First-principles data

We ran GGA-PBEsol on NiAu5Cu6 [Cmmm, No. 65] and found that its minimum optical phonon frequency ω_min at the Γ point (imaginary modes negative) is 63.82 cm-1. When Au substituting for Ir (site 3 of 3) in RuIr3 [C2/m] (1 in 24) is calculated with SevenNet-l3i5 (machine-learned potential), the substitution energy is 1.20 eV. We ran r²SCAN on a Sr5MgIn4(110) slab [P4/mmm, No. 123] (d_slab = 8.6 Å) and found that its electron work function is 3.19 eV. We ran GGA-PBEsol on the neutral O vacancy in SrCu3O4 [P4/mmm, No. 123] (32-atom simulation cell) and found that its mean outward relaxation of the nearest neighbours around the defect is -0.071 Å and its maximum host-atom displacement Δr_max is 0.145 Å. When an Au5Cu(10-10) slab [P-62m, No. 189] (d_slab = 12.7 Å) is calculated with WC (remark: doubtful: it includes the strain energy of another functional's geometry), the surface energy per unit area is 1.19 J/m2. When a Sr2Ru3O8(110) slab [C2/m, No. 12] (d_slab = 10.8 Å) is calculated with r²SCAN, the electron affinity χ is 3.50 eV. We ran GGA-PBEsol on Ti2Ru [Fmmm] and found that its near-Fermi-level density of states (DOS, window half-width ≈ 0.4 eV) is 1.001 states/eV per atom. When an Y5TeSe5(010) slab [C2/m, No. 12] (d_slab = 8.6 Å) is calculated with LDA (remark: doubtful: it includes the strain energy of another functional's geometry), the surface energy per unit area is 0.57 J/m2. When an Al dopant on an In site in Sr2Au4InSn3 [P-4m2, No. 115] (1 out of 4) is calculated with r²SCAN, the near-Fermi-level density of states (DOS, window half-width ≈ 0.4 eV) is 0.375 states/eV per atom. When a MnP-type PdGe(110) slab [Pnma, No. 62] (d_slab = 4.5 Å) is calculated with r²SCAN, the electron work function is 4.74 eV. When TiTaW [P3m1, No. 156] is calculated with vdW-DF, the near-Fermi-level density of states (DOS, window half-width ≈ 0.2 eV) is 1.135 states/eV per atom and the mean magnitude of the group velocity on the Fermi surface is 3.286 10⁵ m/s. When KCl is calculated with LDA, the average electronic part of the relative permittivity is 2.421, the polarization-averaged long-wavelength refractive index is 1.556 and the Δn (ne − no) is 0.000. In experiments on it, the electronic permittivity is 2.13 (rock-salt, square of optical refractive index) and the refractive index is 1.472 (at 3800 nm). We ran LDA on PbCdSn2Se4 [C2/m] and found that its atomic volume is 25.6 Å³ per atom. When monoclinic InTaO4 is calculated with MS2, the E_form is -2.50 eV/atom. When an ordered InP0.5Sb0.5(100) slab [C2, No. 5] (d_slab = 10.9 Å) is calculated with LDA (remark: doubtful: it includes the strain energy of another functional's geometry), the surface energy per unit area is 0.63 J/m2. When a neutral Mg antisite on the Cd site in ordered Mg0.5Cd0.5S [Pmc21, No. 26] (32-atom simulation cell) is calculated with SOGGA, the calculated max. energy gap near EF is 2.167 eV and the calculated occupied-unoccupied gap is 2.167 eV. When Sc substituting for Hf (site 2 of 3) in Hf3Ta2NbC6 [P3m1] (1 in 9) is calculated with HSE, the substitution energy is 0.58 eV. When an ordered Sc0.6In0.2Ga0.2N(010) slab [Imm2, No. 44] (d_slab = 4.5 Å) is calculated with GGA-PBEsol, the surface energy per unit area is 1.01 J/m2. When AgBiSb2Te4 [I4/mmm, No. 139] is calculated with MACE-MPA-0 (machine-learned potential), the bulk modulus B0 is 42 GPa. We ran HSE on the (001) surface of LaIr4Ge6 [I-42m] (4.5 Å film) and found that its calculated band gap is 0.00 eV. When Sn substituting for In (9-fold site) in LaPtIn3 [I4mm] (1 in 15) is calculated with GGA-PBEsol, the near-Fermi-level density of states (DOS, window half-width ≈ 0.4 eV) is 0.465 states/eV per atom. When the (100) surface of Ga2AlN2P [Imm2] (10.2 Å film) is calculated with HISS, the electron affinity χ is 3.17 eV. When a SrCa2Al(110) slab [P4/mmm, No. 123] (d_slab = 10.7 Å) is calculated with vdW-DF3-opt2, the calculated band gap is 0.00 eV. We ran HISS on a Na dopant on a Rb site in RbEuAsS3 [P21/c, No. 14] (1 out of 4) and found that its calculated max. energy gap near EF is 3.010 eV, its calculated occupied-unoccupied gap is 3.010 eV, its net spin magnetic moment per cell is 28 μB and its max. atomic spin moment ms is 6.946 μB. Experimentally, undoped RbEuAsS3 (P21/c) has a band gap of 2.0 eV.